{"formula": "ordered K₀.₅Na₂Li₀.₅Sb", "sg": "R3̄m", "xc": "SevenNet-0+D3(BJ) (machine-learned potential)", "volume [Å3/atom]": 28.6}
{"formula": "Ti₃SnC₄", "sg": "P4̄3m", "xc": "DFT (LDA)", "volume [Å3/atom]": 13.3}
{"formula": "MnNiTe₂", "sg": "P3̄m1", "xc": "SevenNet-0 (machine-learned potential)", "volume [Å3/atom]": 20.6}
{"formula": "TiWAl₆", "sg": "C2/m", "case": "under uniaxial strain of -1.5% in the [010] direction", "xc": "DFT (r2SCAN)", "volume [Å3/atom]": 15.0}
{"formula": "rock-salt InAs", "sg": "Fm-3m", "experiment": "InAs (F-43m): volume 27.79 Å³/atom (diffraction)", "xc": "DFT-PBEsol", "volume [Å3/atom]": 22.6}
{"formula": "TaW₂Mo₂", "sg": "C2/m", "case": "+0.8% biaxial strain parallel to (001)", "xc": "EAM (force field)", "volume [Å3/atom]": 16.3}
{"formula": "LaYGa2O6", "sg": "P-3m1", "xc": "SevenNet-0 (machine-learned potential)", "volume [Å3/atom]": 13.6}
{"formula": "MgScS₂I", "sg": "I4̄m2", "case": "+1.5% biaxial strain parallel to (001)", "xc": "DFT (r2SCAN)", "volume [Å3/atom]": 27.2}
{"formula": "Cr2SeTe", "sg": "Pmn21", "xc": "DFT-PBEsol", "volume [Å3/atom]": 19.3}
{"formula": "ThAu", "sg": "Cmcm", "case": "-3% biaxial strain parallel to (001)", "xc": "DFT (r2SCAN)", "volume [Å3/atom]": 25.5}
{"formula": "ordered GaP₀.₅As₀.₅", "sg": "P4̄m2", "case": "+1% biaxial strain parallel to (100)", "xc": "GFN1-xTB (tight binding)", "volume [Å3/atom]": 23.6}
{"formula": "NiSi2", "sg": "Fm-3m", "experiment": "volume 13.17 Å³/atom (diffraction)", "xc": "DFT (r2SCAN)", "volume [Å3/atom]": 13.1}
{"formula": "ordered InAs₀.₅Sb₀.₅", "sg": "P3m1", "xc": "DFT-PBEsol", "volume [Å3/atom]": 31.4}
{"formula": "Sn₃CO₈", "sg": "C2", "xc": "DFT (r2SCAN)", "volume [Å3/atom]": 12.2}
{"formula": "CdZnAsF", "sg": "P6̄m2", "case": "external pressure of 6 GPa", "xc": "DFT (r2SCAN)", "volume [Å3/atom]": 19.5}
{"formula": "ZrSn₃O₈", "sg": "P2", "xc": "rigid-ion Morse (force field)", "volume [Å3/atom]": 12.0}
{"formula": "MgCdHgSe3", "sg": "P3m1", "xc": "DFT (LDA)", "volume [Å3/atom]": 27.2}
{"formula": "FeCoPt₃Ni₃", "sg": "Pmm2", "xc": "DFT-PBE", "volume [Å3/atom]": 13.0}
{"formula": "beta-ZrSi", "sg": "Cmcm", "experiment": "volume 17.49 Å³/atom (diffraction)", "xc": "DFT (r2SCAN)", "volume [Å3/atom]": 17.6}
{"formula": "ZrTi₆N₇", "sg": "C2/m", "case": "-0.8% biaxial strain parallel to (001)", "xc": "DFT-PBEsol", "volume [Å3/atom]": 9.6}
{"formula": "AuScTe₂", "sg": "P6̄m2", "case": "external pressure of 2 GPa", "xc": "SevenNet-l3i5 (machine-learned potential)", "volume [Å3/atom]": 32.9}
{"formula": "ordered AgTa₀.₅Nb₀.₅O₃", "sg": "R3", "xc": "DFT-PBE", "volume [Å3/atom]": 12.5}
{"formula": "ordered GaSe₀.₂₅S₀.₇₅", "sg": "P3m1", "case": "external pressure of 2 GPa", "xc": "PET-OMat-S+D3(BJ) (machine-learned potential)", "volume [Å3/atom]": 21.1}
{"formula": "In₂Al₂NAs₃", "sg": "R3m", "xc": "PET-OMat-S (machine-learned potential)", "volume [Å3/atom]": 23.0}